Simulation summary

Q: What does DFT (r2SCAN) give for double perovskite Ba2FeMoO6 (space group Fm-3m) (-2.4% biaxial strain in the (110) plane, other dimensions held)?
A: The mean density of states in a window of roughly ±0.2 eV centred on EF is 0.166 states/eV per atom, the spin polarization P close to the Fermi level is -100 %, the largest on-site spin moment is 3.884 μ_B and the average of the two in-plane principal stresses (tension taken as positive) is -10.38 GPa.
Experimentally, unstrained Ba2FeMoO6 (Fm-3m) has an ordered moment of 4.1 μB (for Fe, 10 K, neutron powder diffraction).